{"compound": "In3Ga2P2As3", "space_group": "Cm", "method": "HSE06", "calculated minimum direct band gap [eV]": 1.001}
{"compound": "Zn4Hg3Te7", "space_group": "R3m, #160", "system": "biaxially strained by -3% in the (0001) plane", "method": "r²SCAN", "strain along the (0001) plane normal [%]": 2.092}
{"compound": "Al8P7As", "space_group": "Fmm2, #42", "method": "PBEsol", "orientationally averaged effective hole mass (harmonic average) [m0]": 0.331}
{"compound": "C2H6Cd", "space_group": "P21/c", "system": "at 0.5 GPa", "method": "M08-SO", "calculated energy band gap [eV]": 6.81}
{"compound": "Ru5Cu2Ag", "space_group": "Cm, #8", "method": "r²SCAN", "DOS near EF (about ±0.2 eV) [states/eV per atom]": 0.899}
{"compound": "beta-Li3TaO4", "space_group": "C2/c", "system": "at 5 GPa", "method": "r²SCAN", "volume [Å^3/atom]": 8.9, "expt.": "Li3TaO4 (C2/c) at ambient pressure: volume = 9.43 Å³/atom (293 K, diffraction)"}
{"compound": "NiTa7", "space_group": "I4/mmm, #139", "system": "at 4.5 GPa", "method": "PBEsol", "volume [Å^3/atom]": 16.5}
{"compound": "V2Cr3", "space_group": "I4/mmm", "method": "PET-OMat-S (machine-learned potential)", "E_f [eV per atom]": -0.08}
{"compound": "Ca3Sr3Ge10", "space_group": "C2, #5", "method": "r²SCAN", "DOS near EF (about ±0.4 eV) [states/eV per atom]": 0.349}
{"compound": "Rb2NiH4", "space_group": "I4/mmm", "method": "r²SCAN", "Hill shear modulus [GPa]": 7.24, "VRH Young's modulus [GPa]": 18.80, "elastic tensor component C11 [GPa]": 22.65, "elastic tensor component C12 [GPa]": 10.82, "elastic tensor component C13 [GPa]": 10.73}
{"compound": "CuNa5O2Te", "space_group": "P4/mmm, #123", "system": "shear strain of +3.6% between the [100] and [001] directions", "method": "HSE06", "calculated energy band gap [eV]": 2.71}
{"compound": "AuK2I3Br2", "space_group": "P-1, #2", "method": "LC-ωPBE", "calculated minimum direct band gap [eV]": 4.579}